Simulation summary

compound, space group, case, experiment, theory, result
V4NiPd, Cmmm, -1.5% biaxial strain in the (001) plane, -, r2SCAN, density of states N(E) averaged over approximately EF ± 0.2 eV 0.971 states/eV per atom; ΔE vs. the undeformed cell 2.954 meV/atom; average of the two in-plane principal stresses (tension taken as positive) -2.261 GPa
SrHfPt2, P4/mmm, -, -, r2SCAN, density of states N(E) averaged over approximately EF ± 0.2 eV 0.519 states/eV per atom; mean magnitude of the group velocity on the Fermi surface 5.326 10⁵ m/s
V5Ni, P2/m, +1.5% biaxial strain in the (001) plane, -, r2SCAN, density of states N(E) averaged over approximately EF ± 0.2 eV 1.203 states/eV per atom
CuAu2NiIn, P3m1, -, -, r2SCAN, density of states N(E) averaged over approximately EF ± 0.2 eV 0.547 states/eV per atom; elastic constant C11 139.4 GPa; elastic constant C12 133.3 GPa; elastic constant C13 100.0 GPa; elastic constant C33 157.2 GPa; elastic constant C44 0.86 GPa
HfPtPdZn, I-4m2, -, -, r2SCAN-L, density of states N(E) averaged over approximately EF ± 0.2 eV 0.333 states/eV per atom; mean magnitude of the group velocity on the Fermi surface 2.845 10⁵ m/s
ZrTaNb, I4mm, on the lattice of TiTaNb, -, LDA (VWN), density of states N(E) averaged over approximately EF ± 0.2 eV 1.484 states/eV per atom; mean magnitude of the group velocity on the Fermi surface 3.787 10⁵ m/s
CaPdAlSi2, I-4m2, +1.2% biaxial strain in the (100) plane, -, HSE06, density of states N(E) averaged over approximately EF ± 0.2 eV 0.176 states/eV per atom; ΔE vs. the undeformed cell 3.591 meV/atom; average of the two in-plane principal stresses (tension taken as positive) 2.598 GPa
WSn2, I4/mcm, -, -, r2SCAN, "density of states N(E) averaged over approximately EF ± 0.2 eV 0.432 states/eV per atom; direction-averaged ωp 3.326 eV; ħω_p,ab 3.489 eV; directionally averaged resistivity–mean free path product 23.21 10⁻¹⁶ Ω m²; resistivity–mean free path product in the basal plane 21.92 10⁻¹⁶ Ω m²"
ZnIrF6, R-3, -, -, PBEsol+U+SOC, density of states N(E) averaged over approximately EF ± 0.2 eV 0.692 states/eV per atom; largest atomic spin magnetic moment 0.015 Bohr magnetons
L12 Fe3Ga, Pm-3m, -, Fe3Ga (Fm-3m): ordered moment 2.5 μB (for Fe), MS-B86bl, density of states N(E) averaged over approximately EF ± 0.2 eV 0.413 states/eV per atom; mean magnitude of the group velocity on the Fermi surface 3.192 10⁵ m/s; near-EF spin polarization -55.81 %; largest atomic spin magnetic moment 2.430 Bohr magnetons
Pt3Ni2Au, P4/mmm, at 5 GPa, -, HISS, density of states N(E) averaged over approximately EF ± 0.2 eV 0.303 states/eV per atom; near-EF spin polarization -22.29 %; largest atomic spin magnetic moment 1.426 Bohr magnetons
Zr2PdGe, P4/mmm, -, -, HSE06, density of states N(E) averaged over approximately EF ± 0.2 eV 0.733 states/eV per atom; mean magnitude of the group velocity on the Fermi surface 4.250 10⁵ m/s
ZrTiSn, P4/nmm, -, -, optB88-vdW, density of states N(E) averaged over approximately EF ± 0.2 eV 0.981 states/eV per atom
Pd2AgSn, Fm-3m, -, -, LDA, density of states N(E) averaged over approximately EF ± 0.2 eV 0.396 states/eV per atom; mean magnitude of the group velocity on the Fermi surface 9.102 10⁵ m/s
HgLaScCd, F-43m, -, -, LDA, density of states N(E) averaged over approximately EF ± 0.2 eV 1.463 states/eV per atom; mean magnitude of the group velocity on the Fermi surface 2.095 10⁵ m/s
Hf4N3O, Cmmm, -, -, r2SCAN+SOC, density of states N(E) averaged over approximately EF ± 0.2 eV 0.325 states/eV per atom
Ti2CuAl5, Cmmm, -, -, r2SCAN, density of states N(E) averaged over approximately EF ± 0.2 eV 0.321 states/eV per atom
IrCuIn2, Pmmm, -, -, r2SCAN, density of states N(E) averaged over approximately EF ± 0.2 eV 0.354 states/eV per atom; mean magnitude of the group velocity on the Fermi surface 6.770 10⁵ m/s; direction-averaged ωp 5.590 eV; directionally averaged resistivity–mean free path product 13.16 10⁻¹⁶ Ω m²
MgLu3C, Pm-3m, on the lattice of MgY3C, -, r2SCAN, density of states N(E) averaged over approximately EF ± 0.2 eV 0.860 states/eV per atom
rock-salt TiN, Fm-3m, +2% biaxial strain in the (111) plane, -, LDA, density of states N(E) averaged over approximately EF ± 0.2 eV 0.407 states/eV per atom; mean magnitude of the group velocity on the Fermi surface 7.129 10⁵ m/s; ΔE vs. the undeformed cell 13.42 meV/atom; average of the two in-plane principal stresses (tension taken as positive) 11.66 GPa
CaIrPtO6, P312, -, -, PBEsol+SOC, density of states N(E) averaged over approximately EF ± 0.2 eV 0.401 states/eV per atom; largest atomic spin magnetic moment 0.880 Bohr magnetons; maximum absolute site-resolved orbital moment m_orb 0.040 Bohr magnetons
CaRuN, P4_2/mmc, -, -, r2SCAN+SOC, density of states N(E) averaged over approximately EF ± 0.2 eV 0.533 states/eV per atom
CoPdCu2In, P3m1, on the lattice of CoPdAu2In, -, AM05, density of states N(E) averaged over approximately EF ± 0.2 eV 1.408 states/eV per atom; near-EF spin polarization -71.25 %; largest atomic spin magnetic moment 1.905 Bohr magnetons
SrPtAl3, I4mm, -, -, TPSS, density of states N(E) averaged over approximately EF ± 0.2 eV 0.450 states/eV per atom